We ran r2SCAN+rVV10 on Ag2BiXeF11 (space group C2/c) and found that its bulk modulus B0 is 24 GPa.

When ZnSn₂Sb₂ (space group Imma, orthorhombic) is calculated with r2SCAN+rVV10, the bulk modulus B0 is 49 GPa.

When MnFe₂Ge₂ (space group Pmma, orthorhombic) is calculated with r2SCAN, the bulk modulus B0 is 111 GPa.

When Mo₃Mn₂C (space group P4₁32, cubic) is calculated with r2SCAN, the bulk modulus B0 is 212 GPa.

We ran r2SCAN+U on Be₄MnO₅ (space group P2₁, monoclinic) and found that its bulk modulus B0 is 194 GPa.

When AgIn(SeO₄)₂ (space group C2/m, monoclinic) is calculated with r2SCAN, the bulk modulus B0 is 40 GPa.

We ran r2SCAN+rVV10 on TbMnAsTe (space group Pmmn, orthorhombic) and found that its bulk modulus B0 is 65 GPa.

When MnFe₄N₅ (space group R3m, rhombohedral) is calculated with r2SCAN, the bulk modulus B0 is 162 GPa.

When K₂Nb₃VO₁₁ (space group P1, triclinic) is calculated with r2SCAN, the bulk modulus B0 is 138 GPa.

We ran r2SCAN on Mn₂GaPo (space group P4/nmm, tetragonal) and found that its bulk modulus B0 is 25 GPa.

We ran r2SCAN on ScPdB (space group Pmmm) and found that its bulk modulus B0 is 155 GPa.

When Cu₂Si₂O₇ (space group R3, rhombohedral) is calculated with r2SCAN+U, the bulk modulus B0 is 85 GPa.

When Li₄SrLa₃V₆O₁₈ (space group P4/mmm, tetragonal) is calculated with r2SCAN, the bulk modulus B0 is 185 GPa.

We ran r2SCAN on Ti₃Ta₃Mn₆Ge₂Si₄ (space group P6̄2m, hexagonal) and found that its bulk modulus B0 is 148 GPa.

When A15 Nb3Ga (space group Pm-3n) is calculated with r2SCAN, the bulk modulus B0 is 171 GPa. When Nb3Ga (Pm-3n) is measured, the bulk modulus is 198 GPa (powder).

When Cu2PdO3 (space group C2/c) is calculated with r2SCAN+U, the bulk modulus B0 is 170 GPa.

When Mn₃Cu₄Si (space group R3̄m, rhombohedral) is calculated with r2SCAN, the bulk modulus B0 is 114 GPa.

When CdMn₂UO₆ (space group P1̄, triclinic) is calculated with r2SCAN+U, the bulk modulus B0 is 114 GPa.

When Ge₃SiO₈ (space group C2/m, monoclinic) is calculated with r2SCAN, the bulk modulus B0 is 266 GPa.

We ran r2SCAN on VNiB (space group Pnma, orthorhombic) and found that its bulk modulus B0 is 280 GPa.

When Ni₂SnO₄ (space group Fd3̄m, cubic) is calculated with r2SCAN, the bulk modulus B0 is 187 GPa.

We ran r2SCAN on BeTl2GeSb4 (space group I-4) and found that its bulk modulus B0 is 45 GPa.

We ran r2SCAN+rVV10 on nevskite (BiSe) and found that its bulk modulus B0 is 36 GPa.

We ran r2SCAN+rVV10 on ZrSn₂O₄ (space group P2₁/c, monoclinic) and found that its bulk modulus B0 is 41 GPa.

We ran r2SCAN+U on CaMnSi₂O₆ (space group C2/c, monoclinic) and found that its bulk modulus B0 is 106 GPa. In the lab, it shows a bulk modulus of 97.3 GPa (single crystal, high-pressure single-crystal X-ray diffraction).

We ran r2SCAN+rVV10 on Sc₂OsCd (space group P4/mmm, tetragonal) and found that its bulk modulus B0 is 103 GPa.

When Be4P2Te (space group P42/nmc) is calculated with r2SCAN+rVV10, the bulk modulus B0 is 83 GPa.

We ran r2SCAN on La₂HfO₅ (space group Pnma, orthorhombic) and found that its bulk modulus B0 is 123 GPa.

When Mn₂Fe₂OsF₁₅ (space group R3̄c, rhombohedral) is calculated with r2SCAN+U, the bulk modulus B0 is 20 GPa.

We ran r2SCAN on Co₉Pd (space group Amm2, orthorhombic) and found that its bulk modulus B0 is 202 GPa.

We ran r2SCAN+rVV10 on Mg₃Be₄As₄Se (space group R3̄m, rhombohedral) and found that its bulk modulus B0 is 80 GPa.

We ran r2SCAN on Pt₃CuIn₂ (space group P6/mmm, hexagonal) and found that its bulk modulus B0 is 142 GPa.